{"formula": "antiperovskite Na3OI", "case": "-2.4% (001) biaxial strain", "xc": "GGA-PBE", "calculated lowest direct bandgap [eV]": 2.087}
{"formula": "SnGeSiN4", "sg": "Pm, No. 6", "case": "uniaxial strain ∥ [100]: -1%", "xc": "HSE06@PBE", "calculated lowest direct bandgap [eV]": 3.006}
{"formula": "ordered PbZr0.5Ti0.5O3", "sg": "Amm2, No. 38", "case": "-0.75% (001) biaxial strain", "xc": "PBE+U", "calculated lowest direct bandgap [eV]": 2.271}
{"formula": "ordered Hf0.5Zr0.5Se2", "sg": "P-4m2, No. 115", "xc": "GGA-PBE", "calculated lowest direct bandgap [eV]": 0.390}
{"formula": "Li2SrSnS4", "sg": "I-42m, No. 121", "case": "external pressure of 1 GPa", "xc": "r²SCAN", "calculated lowest direct bandgap [eV]": 2.986, "experiment": "Li2SrSnS4 (tetragonal, I-42m) at ambient pressure: band gap = 3.1 eV"}
{"formula": "wurtzite GaP", "sg": "P63mc", "case": "-1.5% biaxial strain in the (0001) plane", "xc": "HSE06@PBE", "calculated lowest direct bandgap [eV]": 2.421, "experiment": "GaP (wurtzite, P63mc): band gap = 2.13 eV (nanostructure, 4 K)"}
{"formula": "SnSi5Ge6", "sg": "C2, No. 5", "case": "uniaxial strain ∥ [010]: +1%", "xc": "HSE06@PBE", "calculated lowest direct bandgap [eV]": 1.014}
{"formula": "ordered Ga0.75Al0.25P0.75As0.25", "sg": "Amm2, No. 38", "case": "uniaxial strain ∥ [100]: -1.2%", "xc": "PBE0@PBE", "calculated lowest direct bandgap [eV]": 2.707}
{"formula": "rock-salt ZnO", "sg": "Fm-3m", "case": "-1% biaxial strain in the (001) plane", "xc": "GW (G0W0@PBE)", "calculated lowest direct bandgap [eV]": 3.420, "experiment": "unstrained ZnO (P63mc): band gap = 3.35 eV (300 K)"}
{"formula": "CsBaI3", "sg": "Pm-3m, No. 221", "xc": "B3PW91", "calculated lowest direct bandgap [eV]": 4.925}
{"formula": "Ge2Si", "sg": "I-4m2, No. 119", "case": "+2% (001) biaxial strain", "xc": "GLLB-SC", "calculated lowest direct bandgap [eV]": 0.428}
{"formula": "ScPbPBr2", "sg": "P-6m2, No. 187", "xc": "TASK", "calculated lowest direct bandgap [eV]": 1.779}
{"formula": "CO2", "sg": "Fd-3m, No. 227", "xc": "GW (G0W0@LDA)", "calculated lowest direct bandgap [eV]": 6.747}
{"formula": "Mg3SeTe2", "sg": "Imm2, No. 44", "case": "+3% [100] uniaxial strain, lateral dimensions fixed", "xc": "HSE06+D3(BJ)", "calculated lowest direct bandgap [eV]": 3.024}
{"formula": "Tl2LiInCl6", "sg": "P-3m1, No. 164", "case": "uniaxial strain ∥ [0001]: +2%", "xc": "HSE06@PBE", "calculated lowest direct bandgap [eV]": 4.919}
{"formula": "SiO2", "sg": "Cc, No. 9", "xc": "mBJ", "calculated lowest direct bandgap [eV]": 8.782, "experiment": "SiO2 (P42/mnm): optical gap = 8.75 eV (single crystal, 290 K, optical absorption threshold)"}
{"formula": "MgIn2GeO6", "sg": "P-6m2, No. 187", "case": "external pressure of 8 GPa", "xc": "GGA-PBEsol", "calculated lowest direct bandgap [eV]": 0.597}
{"formula": "cubic BaZrO3", "case": "-2.25% biaxial strain in (001), no Poisson relaxation", "xc": "GW (G0W0@PBEsol)", "calculated lowest direct bandgap [eV]": 4.949, "experiment": "unstrained BaZrO3 (cubic perovskite, Pm-3m): smallest direct gap = 4.86 eV (UV-visible transmittance)"}
{"formula": "ordered CdS0.375Te0.625", "sg": "P3m1, No. 156", "case": "uniaxial strain ∥ [0001]: -1%", "xc": "PBE0@PBE", "calculated lowest direct bandgap [eV]": 1.510}
{"formula": "ordered In0.5Ga0.5Se", "sg": "R3m, No. 160", "case": "+1% (0001) biaxial strain", "xc": "PBE+D3(BJ)", "calculated lowest direct bandgap [eV]": 0.154}
{"formula": "HfGe2SiO8", "sg": "Cmm2, No. 35", "xc": "HSE06", "calculated lowest direct bandgap [eV]": 4.161}
{"formula": "HfGeSi2O8", "sg": "I-4m2", "case": "+2% biaxial strain in the (110) plane", "xc": "GGA-PBE", "calculated lowest direct bandgap [eV]": 1.407}
{"formula": "ordered Ba0.5Ca0.5TiO3", "sg": "P4mm, No. 99", "xc": "revTPSS", "calculated lowest direct bandgap [eV]": 2.458}
{"formula": "ZnSnO2", "sg": "Pm, No. 6", "xc": "GGA-PBE", "calculated lowest direct bandgap [eV]": 1.143}